Calculated properties

| Compound | Symmetry | System | Method | Remark | Result | observed |
|---|---|---|---|---|---|---|
| Sc₄GeS₃ (100) | #139 | 7.8 Å film | GGA-PBEsol | doubtful | density of states within about 0.2 eV of the Fermi level 0.331 states/eV per atom | - |
| In2PAs | I212121 | Pb substituting for In (site 2 of 3), 1 in 16 | r²SCAN | - | lattice constant a 6.039 Å; lattice constant b 6.043 Å; lattice constant c 24.10 Å; mean distance from the doped site to its 4 nearest neighbours 2.745 Å; change in volume per atom 1.514 % | - |
| IrN2 | P21/c | Er substituting for Ir, 1 in 12 | GGA-PBEsol | - | substitution energy -1.67 eV | - |
| InNbO4 | Pnc2 | Si substituting for In, 1 in 4 | WC | - | net spin moment of the cell 1 μB; largest spin moment on one atom 0.435 μB | - |
| Ti₃Nb₁₃ | #38 | Sc dopant on a Ti site (next to 12 Nb and 2 Ti), 1 in 6 | GGA-PBEsol | - | substitution energy 0.42 eV | - |
| MnWPtNi | Pmmm | - | GGA-PBEsol | - | lattice constant a 3.551 Å; lattice constant b 3.709 Å; lattice constant c 3.914 Å; density 15.87 g/cm³; mean distance to the nearest neighbour 2.567 Å; mean distance from W to its 12 nearest neighbours 2.635 Å | - |
| Ca₂Pd₂Cu | #71 | - | PET-OMAD-S (machine-learned potential) | - | shear modulus (Hill average) 30.54 GPa; Young's modulus (Hill average) 80.51 GPa; Poisson's ratio (Hill average) 0.318; longitudinal speed of sound in a polycrystal 4.394 km/s; transverse speed of sound in a polycrystal 2.269 km/s; elastic Debye temperature 278.8 K | - |
| Sn₅S₆Se₄ | #156 | neutral S vacancy (site 5 of 6), 45-atom cell | HSE06+D3(BJ) | - | calculated widest gap near the Fermi level 1.312 eV; calculated gap between filled and empty levels 1.312 eV | undoped SnS1.2Se0.8 (alloy, P-3m1): optical gap 1.71 eV (300 K, piezoreflectance) |
| VW₃Cr₄ (110) | #123 | 4.2 Å film | HSE | doubtful: it includes the strain energy of another functional's geometry | surface energy 3.67 J/m2 | - |
| Zr₂Rh₂SbAs | #115 | - | LDA | doubtful: it includes the strain energy of another functional's geometry | energy of mixing from ZrRhSb and ZrRhAs in the F-43m structure 21.18 meV/atom | - |
| Ag₂PbMnCl₆ | #148 | - | GGA-PBEsol | - | hole mass (harmonic mean over directions) 0.869 m_e; shear modulus (Hill average) 8.48 GPa; Young's modulus (Hill average) 23.41 GPa; elastic constant C11 50.77 GPa; elastic constant C12 29.88 GPa; elastic constant C13 25.50 GPa | - |
| Ag₂RhBr₆ | #162 | neutral O in an interstitial position, 27-atom cell | OFR2 | - | density of states within about 0.4 eV of the Fermi level 0.734 states/eV per atom | - |